First-principles data

SrTa2Si4O14 (space group Pc); r²SCAN; atomic volume: 14.2 Å³/atom
orthorhombic NaGaSn₃ (space group #62); HSE06+D3; atomic volume: 26.7 Å³/atom
orthorhombic Sc₃HfN₄ (space group #65); r2SCAN+rVV10; atomic volume: 11.3 Å³/atom
monoclinic Nb₂MoO₈ (space group #4); r2SCAN+rVV10; atomic volume: 12.0 Å³/atom
monoclinic Pd₂Al₂O₇ (space group #12); r²SCAN; atomic volume: 12.2 Å³/atom
Ba3Y2Ge2Se4 (space group R-3m); r2SCAN+rVV10; atomic volume: 29.2 Å³/atom
trigonal NaScZr₄Co₄Bi₄Te₂ (space group #156); r²SCAN; atomic volume: 22.1 Å³/atom
tetragonal V₁₁ReSi₄ (space group #121); r²SCAN; atomic volume: 12.8 Å³/atom
orthorhombic Nb₂O₃F₃ (space group #35); HSE06; atomic volume: 15.3 Å³/atom
tetragonal Mg₂ZnN₂ (space group #139); PBEsol; atomic volume: 15.9 Å³/atom
orthorhombic KCaHF₂ (space group #62); r²SCAN; atomic volume: 16.9 Å³/atom
trigonal FeCo₂ (space group #164); r²SCAN; atomic volume: 11.1 Å³/atom
triclinic Hf₃V₄O₁₆ (space group #2), no spin; r2SCAN+U; atomic volume: 11.1 Å³/atom
rhombohedral MgGe₃Te₄ (space group #160); r2SCAN+rVV10; atomic volume: 26.7 Å³/atom
AuSbTe (space group P213); r2SCAN+rVV10; atomic volume: 26.5 Å³/atom
tetragonal CoTe (space group #129); r²SCAN; atomic volume: 23.1 Å³/atom
monoclinic LiVO₃ (space group #14); r²SCAN; atomic volume: 11.7 Å³/atom
tetragonal Ti₃N₇ (space group #139); r²SCAN; atomic volume: 11.6 Å³/atom
trigonal AgIr₂Te₄ (space group #164); r2SCAN+rVV10; atomic volume: 23.4 Å³/atom
γ-Y2Si2O7 (space group P21/c); r²SCAN; atomic volume: 12.9 Å³/atom; vs expt.: Y2Si2O7 (C2/m): volume 12.91 Å³/atom (100 K, diffraction)
tetragonal CaLaBC₂ (space group #107); r²SCAN; atomic volume: 16.6 Å³/atom
monoclinic Nd₂CoGe₂ (space group #12); r²SCAN; atomic volume: 21.9 Å³/atom
Nb2S (space group P4/mmm); rev-vdW-DF2; atomic volume: 16.9 Å³/atom
orthorhombic CsKHg₂Cd₄Te₇ (space group #35); HSE06; atomic volume: 37.4 Å³/atom